Computed values

Within PBEsol, In$_5$CuSe$_6$S$_2$ (R3m, no. 160) (on the lattice of Sc5CuSe6S2) is found to have a computed bandgap energy of 0.0 eV.
Within TPSS, Mn$_2$Au$_5$ (C2/m, no. 12) (spins ferromagnetic) is found to have a magnetic moment per atom of 1.2 μB/atom.
FeNiPt$_2$ (P-1, no. 2) was studied in EAM (force field), where its lowest zone-centre optic mode frequency (negative when imaginary) equals 60.52 cm⁻¹.
Within HSE06+D3(BJ), Bi4Ga4Se8TeS3 (Pm) is found to have a computed bandgap energy of 0.2 eV.
Within MACE-MPA-0 (machine-learned potential), AlB4Sb5 (Imm2) (remark: without LO-TO splitting) is found to have a highest phonon wavenumber at q = 0 (without LO–TO splitting) of 486 cm⁻¹.
Within PBEsol, Sr4SeTe3 (Cmmm) is found to have a ρ of 4.877 g/cm³, a mean NN distance of 3.223 Å, a lattice constant a of 9.221 Å, a lattice parameter b of 13.03 Å, a cell length c of 4.604 Å and an average Sr-site bond length (6 nearest neighbors) of 3.258 Å.
PbS (R3m, no. 160) was studied in PBEsol, where its average volume per atom equals 31 Å^3/atom. When PbS (Fm-3m) is measured, the volume is 26.06 Å³/atom (250 K, diffraction).
Ni3PdPt4Pb4 (Cm) was studied in r2SCAN, where its average DOS within approximately ±0.4 eV of the Fermi level equals 0.729 states/eV per atom.
Within r2SCAN, ordered PbSnS$_{1.5}$Te$_{0.5}$ (Pmm2, no. 25) (-2.4% uniaxial strain along [100]) is found to have a maximum distance from Sn to its first-shell neighbors of 3.318 Å and an average Poisson strain of 0.865 %.
Si$_4$CSn$_2$Ge (P1, no. 1) (Cm order with 33% unlike pairs) was studied in PBEsol, where its average DOS within approximately ±0.4 eV of the Fermi level equals 0.268 states/eV per atom and its relative energy taking the Cm atomic ordering with 100% unlike-species pairs as zero equals -5.151 meV atom⁻¹.
Within PBEsol, Pb$_3$Si$_{13}$ (R3m, no. 160) (+1.5% uniaxial strain along [0001]) is found to have an average volume per atom of 23 Å^3/atom.
FeS$_6$F$_2$ (P-1, no. 2) (spins alternating (001) planes) was studied in MS0, where its largest local magnetic moment (spin contribution) equals 3.615 Bohr magnetons.
Within SOGGA, Li$_2$Al$_2$SiS$_6$ (Cc, no. 9) (remark: doubtful) is found to have a hole eff. mass (directional harmonic avg.) of 0.943 m_e.
CdSnO2 (Pmn21) (-0.75% uniaxial strain along [010]) was studied in HSE06@PBE, where its computed minimum direct energy gap equals 1.600 eV.
Within r2SCAN, MnCuCoAl (F-43m) is found to have an elastic Debye temperature θ$_D$ of 466.7 K.
Zr$_4$MoN$_5$ (R-3m, no. 166) was studied in r2SCAN, where its E$_{form}$ equals -1.6 eV per atom.
Within HSE06, Cu$_2$CdGeS$_2$Se$_2$ (C2, no. 5) is found to have a computed bandgap energy of 1.3 eV.
ordered Mg$_2$SI$_{1.5}$Br$_{0.5}$ (Cm, no. 8) (on the lattice of Mg4Se2I3Br) was studied in GW (G₀W₀@r²SCAN), where its computed bandgap energy equals 4.5 eV.
Sr$_3$PbS$_4$ (P4/mmm, no. 123) was studied in PET-OMat-S+D3(BJ) (machine-learned potential), where its stiffness matrix element C44 equals 22.16 GPa, its Hill-averaged Poisson ratio equals 0.244, its v$_L$ (polycrystal) equals 4.548 km/s, its transverse sound velocity v$_t$ of the polycrystalline aggregate equals 2.646 km/s and its elastic Debye temperature θ$_D$ equals 292.4 K.
MoRuCo (P6$_3$/mmc, no. 194) (+1.5% uniaxial strain along [1-100]) was studied in PBEsol, where its average volume per atom equals 13 Å^3/atom.
Within PBEsol, Cd$_2$Mg$_5$S$_4$Se$_3$ (R3m, no. 160) is found to have a hole eff. mass (directional harmonic avg.) of 0.456 m_e.
Within PBE0, Sn$_2$H$_2$Cl$_4$ (P2$_1$/c, no. 14) (+2% biaxial strain in the (001) plane, other dimensions held) is found to have a computed bandgap energy of 5.1 eV.
Within PBEsol, TiAu$_4$ (I4/m, no. 87) (-3% uniaxial strain along [110]) (remark: doubtful: the average over energy may be far from the value at the Fermi level itself, and can even change the other way) is found to have an average DOS within approximately ±0.2 eV of the Fermi level of 0.665 states/eV per atom.
Within r2SCAN, AgGa$_2$S$_3$Cl (Cm, no. 8) is found to have an E$_{form}$ of -0.8 eV per atom.